Computed values

When orthorhombic As1 In4 P1 Sb2 [Ama2] is calculated with DFT-LDA, the V/N is 29.7 Å3/atom. When ZnSn2O5 [Cmcm] is calculated with DFT (PBEsol) (remark: doubtful), the hole effective mass mh* harmonically averaged over directions is 1.216 m_0. We ran PBE+D3(BJ) on trigonal S1 Se3 Sn2 [P-3m1] ((0001) plane strained biaxially by +0.5%) and found that its hole effective mass mh* harmonically averaged over directions is 0.589 m_0, its E(ε) − E(0) is 0.438 meV per atom and its average of the two in-plane principal stresses (tension taken as positive) is 0.584 GPa. When trigonal Eu1 Ge1 N2 [P3m1] is calculated with PET-OMat-S (machine-learned potential), the formation enthalpy is -0.33 eV per atom. We ran SevenNet-l3i5 (machine-learned potential) on FeRu [P4/mmm] (-1% uniaxial strain along [100]) and found that its V/N is 12.2 Å3/atom. We ran DFT (PBEsol) on orthorhombic Co2 Fe5 Ni1 Pd2 [Amm2] (ε_[100] = -2%, uniaxial) and found that its density of states within about 0.2 eV of the Fermi energy is 0.838 states/eV per atom, its spin polarisation of the electronic states near the Fermi level is -61.67 %, its largest single-site spin moment (m_max) is 2.763 μB, its E(ε) − E(0) is 2.764 meV per atom and its uniaxial stress (tension positive) is -3.545 GPa. We ran DFT (PBEsol) on low cristobalite (silica) (remark: without LO-TO splitting) and found that its ω_max(Γ) is 1184 cm^-1. In the lab, it shows a highest zone-centre phonon of 1196 cm⁻¹ (powder, infrared spectroscopy). We ran WC on hexagonal Fe3 Sn1 [P6₃/mmc] (spin-paired calculation) and found that its density of states within about 0.2 eV of the Fermi energy is 2.946 states/eV per atom. We ran HSE06@PBE on a nanosheet of Mg1 P2 S6 Sn1 (in-plane strain: +1.6%, biaxial) and found that its ionization potential is 6.26 eV. We ran PET-MAD-S 1.6 (machine-learned potential) on hexagonal silicon carbide (SiC) [P6₃/mmc] and found that its formation enthalpy is 0.54 eV per atom. In experiments on SiC (β, cubic, F-43m), the formation enthalpy is -65.3 kJ/mol (298 K). We ran DFT-LDA on cubic Mn1 Zn1 [Pm-3m] and found that its bulk modulus B0 is 167 GPa. We ran DFT-LDA on Fe3CoPtNi [P4mm] (remark: doubtful) and found that its density of states within about 0.2 eV of the Fermi energy is 1.116 states/eV per atom. We ran DFT-LDA on monoclinic Li2 N4 Ta1 V1 [C2/m] (cell parameters taken from Li₂TaNbN₄) and found that its average nearest-neighbour interatomic distance is 2.050 Å and its mean distance between the vanadium site and the 6 closest atoms is 2.019 Å. When trigonal Hg1 Te6 Zn5 [P3m1] is calculated with SevenNet-0 (machine-learned potential), the V/N is 30.6 Å3/atom. When WNbSi4 [Cmme] is calculated with DFT (PBEsol), the formation enthalpy is -0.51 eV per atom. When monoclinic Cd2 Mn1 Te3 [Cm] (ε_[010] = +2%, uniaxial) is calculated with DFT (PBEsol), the net magnetic moment μ is 0.00 Bohr magnetons per atom. When rhombohedral Al1 N4 Sc2 Y1 [R3m] is calculated with PET-OMAD-S (machine-learned potential), the bulk modulus B0 is 196 GPa. When a nanosheet of lead selenide (PbSe) is calculated with DFT (PBE) (remark: doubtful), the EA is 4.50 eV. We ran DFT-LDA on a nanosheet of S2 Sn1 Zn1 and found that its formation enthalpy is -0.48 eV per atom. We ran DFT (PBE) on monoclinic Cd2 Mg1 Te4 Zn1 [Cm] (ε_[001] = -0.5%, uniaxial) and found that its V/N is 34.0 Å3/atom. We ran DFT (PBE) on rhombohedral Cr7 Mo6 [R-3m] and found that its V/N is 13.7 Å3/atom. When tetragonal As1 F1 Sr2 [P4/mmm] is calculated with SevenNet-l3i5 (machine-learned potential), the V/N is 26.5 Å3/atom. When a nanosheet of Bi4 S3 Se3 is calculated with PBE+D3, the theoretical energy gap is 1.24 eV. When ZrSi5N8 [Pm] is calculated with DFT (PBEsol), the electron band mass is 1.08 m_0.